Calculated properties

Formula & Space group & System & Functional & Remark & Result & lab value \\
\hline
TaVWN3 & Amm2 & +2.4% uniaxial strain along [001] & TPSS & - & theoretical band gap 0.00 eV & - \\
PtIn$_{2}$ & Fm-3m & - & DFT (PBE) & - & elastic constant C44 29.00 GPa & - \\
zinc-blende copper(I) chloride & - & - & DFT (PBEsol) & - & volume 18.5 Å³ per atom & volume = 19.90 Å³/atom (diffraction) \\
CoAgCu & P3m1 & -4.5% (0001) biaxial strain & DFT (PBEsol) & - & density of states within about 0.4 eV of the Fermi level 0.767 states/eV per atom; largest spin moment on one atom 1.705 μB; energy relative to the unstrained cell 72.08 meV/atom & - \\
Be$_{2}$Hf$_{2}$AlSb & P-6m2 & +1.6% (0001) biaxial strain & PET-OMAD-S (machine-learned potential) & - & volume 16.2 Å³ per atom & - \\
ordered Ge$_{0.25}$Si$_{0.75}$ & P3m1 & -2.4% (0001) biaxial strain & DFT (PBE) & - & theoretical smallest direct gap 1.002 eV & - \\
HgPSe$_{2}$ & R-3m & under 1.5 GPa pressure & PBE+D3 & - & density of states within about 0.2 eV of the Fermi level 0.479 states/eV per atom; mean Fermi velocity 7.007 10⁵ m/s & - \\
double perovskite Cs2CuBiCl6 & Fm-3m & at 4 GPa & hybrid DFT (HSE06) & - & theoretical band gap 2.08 eV & - \\
nickel oxide & - & ultrathin sheet & DFT (PBEsol) & - & lattice constant a 2.668 Å; mean distance to the nearest neighbour 1.886 Å; height between the outermost atoms 0.000 Å; shortest distance from O to its first shell of neighbours 1.886 Å; longest distance from O to its first shell of neighbours 1.886 Å & - \\
Ge & P43212 & - & DFT (r2SCAN) & doubtful: it includes the strain energy of another functional's geometry & energy relative to the P63/mmc structure 167.0 meV/atom & - \\
marshite (copper(I) iodide) & - & - & PBE+D3(BJ) & - & volume 26.5 Å³ per atom & volume = 29.08 Å³/atom (diffraction) \\
Ge5C3 & P-43m & - & GFN1-xTB (tight binding) & - & Vickers hardness (empirical estimate) 10.20 GPa; longitudinal speed of sound in a polycrystal 6.239 km/s; transverse speed of sound in a polycrystal 3.534 km/s; elastic Debye temperature 471.1 K & - \\
TaWSe$_{4}$ & - & ultrathin sheet, +0.5% in-plane uniaxial strain perpendicular to the shortest lattice vector & PW91 & - & work function 5.31 eV & - \\
Cs$_{2}$Cd$_{2}$Cl$_{3}$Br$_{3}$ & P-6m2 & - & PET-OMAD-S (machine-learned potential) & - & volume 31.9 Å³ per atom & - \\
monoclinic TaNb2ReS8 & P2/m, #10 & - & r2SCAN+D3(BJ) & - & formation energy -1.03 eV per atom & - \\
rock-salt ZrN & Fm-3m & - & DFT (r2SCAN) & - & elastic constant C44 128.2 GPa; Poisson's ratio (Hill average) 0.248; longitudinal speed of sound in a polycrystal 8.114 km/s; transverse speed of sound in a polycrystal 4.697 km/s; elastic Debye temperature 676.9 K & C44 = 138 GPa (rock salt), Poisson's ratio = 0.25, Debye temperature = 515 K (calorimetric) \\